Sc5B6 (space group R-3m, no. 166) was studied in r²SCAN, where its ΔH_f equals -0.72 eV/atom.
ZnLi2Ge (space group P6_3/mmc, no. 194) was studied in r²SCAN, where its magnetic moment equals 0.00 Bohr magnetons per atom.
Pd2MgY (space group Fm-3m, no. 225) (wavelength: 633, thickness: 10) was studied in PBEsol, from the optical spectrum, where its ħω_p (Drude) equals 6.19 eV.
Within r²SCAN, AlAuTa6 (space group Pm-3, no. 200) is found to have a calculated E_gap of 0.00 eV.
YSrS2 (space group P4/nmm, no. 129) was studied in GGA-PBE, where its density equals 4.15 g cm⁻³, its energy above the convex hull of competing phases equals 58 meV per atom, its cohesive energy E_c equals 5.02 eV/atom and its D(E_F) equals 0.28 per eV per atom.
Within r²SCAN+rVV10, 2H-NbSe2 (space group P63/mmc) (remark: the magnetic order is undecided) is found to have a site magnetic moment (max.) of 0.52 Bohr magnetons, a magnetization of 0.15 T, a magnitude of the spin polarisation of the Fermi-level density of states of 62 % and an energy of the lowest non-ferromagnetic order relative to the ferromagnetic state of 2 meV per magnetic atom.
Within G0W0@r²SCAN (with r²SCAN's spin-orbit coupling added), In2Ca3N4 (space group Pnnm, no. 58) is found to have a calculated minimum direct band gap (G0W0+SOC) of 1.73 eV and a calculated energy difference between the lowest direct and fundamental quasiparticle gaps (G₀W₀ including spin–orbit coupling) of 0.00 eV.
Hg3Ge3Si5O17 (space group P1) was studied in HSE, where its calculated min. direct gap equals 3.27 eV.
AcCBr (space group C2/m, no. 12) was studied in r²SCAN+rVV10, from the optical spectrum, where its ħω_p (Drude) equals 3.10 eV.
NaGdNiH6 (space group F-43m) was studied in r²SCAN, where its V/N equals 9.0 A^3/atom.
Within r²SCAN, VH2BO5 (space group Cc) is found to have a density of 3.05 g cm⁻³, an energy above the convex hull of competing phases of 34 meV per atom and a cohesive energy E_c of 5.30 eV/atom.
YSbO2I2 (space group Cm, no. 8) was studied in optB86b-vdW, where its calculated min. direct gap equals 2.18 eV.
Within r²SCAN+rVV10, HfO5C4 (space group P4/m, no. 83) is found to have a static relative permittivity of 23.8.
Within r²SCAN+rVV10, PdRb2I6 (space group C2/m, no. 12) is found to have a V/N of 42.8 A^3/atom. Measurements on PdRb2I6 (Fm-3m) find a volume of 38.87 Å³/atom (diffraction).
HeAs2Se3 (space group Pmn21) was studied in HSE, where its calculated min. direct gap equals 2.67 eV.
AgPd2H2 (space group P3m1, no. 156) was studied in r²SCAN, where its magnetic moment equals 0.00 Bohr magnetons per atom.
LiAcSbH (space group P3m1) was studied in DD-r²SCANH with spin-orbit coupling, where its DD-r2SCANH minimum direct gap minus fundamental gap equals 0.00 eV.
Within r²SCAN, Li2ZnO2 (space group P42/nmc) is found to have a density of 3.85 g cm⁻³, an energy above the convex hull of competing phases of 43 meV per atom and a cohesive energy E_c of 3.88 eV/atom.
Zn2LaSi2 (space group I4/mmm, no. 139) was studied in r²SCAN, where its 300 K resistivity of 8-nm-wide square nanowires calculated with the r²SCAN functional equals 20.0 uOhm cm.
Si2H (space group R-3m, no. 166) was studied in HSE06+D3, where its magnetic moment equals 0.00 Bohr magnetons per atom.
Within r²SCAN, AlLuF6 (space group P2_1/c, no. 14) is found to have a calculated min. direct gap of 7.64 eV.
Within r²SCAN+D4, TiGeTe6 (space group C2/m, no. 12) is found to have a magnetic moment of 0.00 Bohr magnetons per atom.
La2CeO5 (space group R-3m) was studied in r²SCAN, where its modulus of rigidity equals 54 GPa and its Young's modulus equals 143 GPa.
Rb2Cd2W3O12 (space group R3) was studied in r²SCAN (remark: without LO-TO splitting), where its maximum zone-center phonon frequency (no LO-TO splitting) equals 972 1/cm.